TiPbS2Se2 (space group P3m1, trigonal), vanadium atom occupying a Pb lattice site, site fraction 1/4
functional: LDA
DOS near EF (about ±0.4 eV): 0.466 states/eV per atom

Hf2CN (space group R-3m, rhombohedral), W_Hf defect, site fraction 1/14
functional: PBEsol
DOS near EF (about ±0.4 eV): 0.215 states/eV per atom

MnZnO2 (space group P1), neutral Zn vacancy (site 1 of 2), 32-atom cell
functional: PBE
remark: doubtful: the moment doesn't fit the electron count, so bands are partly filled on this k-mesh
total spin moment per cell: 1.879 μ_B
largest local spin magnetic moment μ_spin: 3.792 μ_B

(100) CoNiSi2 surface (space group Pmn21, orthorhombic), 7.9-Å-thick slab
functional: vdW-DF-C09
DOS near EF (about ±0.2 eV): 0.481 states/eV per atom

(100) monoclinic gallium(III) oxide surface, 12.1-Å-thick slab
functional: PBE0@PBE
conduction band minimum below the vacuum level: 4.4 eV
lab value: electron affinity 4 eV (single crystal, (100) face, photoemission spectroscopy)

(001) Al2Ge2O7 surface (space group C2/c, monoclinic), 9.1-Å-thick slab
functional: PBEsol
conduction band minimum below the vacuum level: 4.5 eV

BiSb5Se9, atomically thin sheet
functional: HSE06
computed Eg: 1.0 eV

AgAuNi4Sn4 (space group Pm, monoclinic), As_Sn defect (site 2 of 4), doped with 12.5% arsenic
functional: LDA
DOS near EF (about ±0.4 eV): 0.381 states/eV per atom